Q: What does AM05 give for cubic BaZrO3 (Pm-3m) (+2% biaxial strain in the (110) plane, other dimensions held)?
A: The computed smallest direct gap is 3.181 eV.
In the lab, unstrained BaZrO3 (cubic perovskite, Pm-3m) shows a smallest direct gap of 4.89 eV (UV-visible transmittance).